crystal & symmetry & measured & theory & average volume per atom [Å3/atom] \\
\hline
Mg2SiS4 & I-42m & - & DFT-r2SCAN & 23 \\
AgCr$_2$KO$_7$ & Pnma, #62 & volume 15.38 Å³/atom (diffraction) & DFT-r2SCAN & 15 \\
AuBa$_6$PtRh$_2$ & R3, #146 & - & DFT-r2SCAN & 39 \\
CaTe$_3$Y$_2$ & Immm, #71 & - & r2SCAN+rVV10 & 30 \\
Sb$_3$SnZn$_3$ & R$\bar{3}$, #148 & - & r2SCAN+rVV10 & 25 \\
Na2TlSbSe4 & I-4m2 & - & r2SCAN+rVV10 & 24 \\
Sc11Fe4In9 & Cmmm & - & DFT-r2SCAN & 20 \\
BaCoFO$_4$P & P2$_1$2$_1$2$_1$, #19 & volume 13.10 Å³/atom (120 K, diffraction) & r2SCAN+U & 13 \\
FeMnSn & Cmcm, #63 & - & DFT-r2SCAN & 16 \\
GeRbS$_4$Y & P2$_1$/m, #11 & - & r2SCAN+rVV10 & 26 \\
PtYZn & Cmcm, #63 & - & DFT-r2SCAN & 19 \\
FeMgSn$_2$ & Cmcm, #63 & - & DFT-r2SCAN & 20 \\
NiRh$_6$Zn & C2/m, #12 & - & DFT-r2SCAN & 13 \\
Ca3Cu6(PO4)8 & P1 & - & DFT-r2SCAN & 13 \\
PbInSeI & R3m & - & r2SCAN+rVV10 & 34 \\
F$_3$LiV & R3c, #161 & - & r2SCAN+U & 11 \\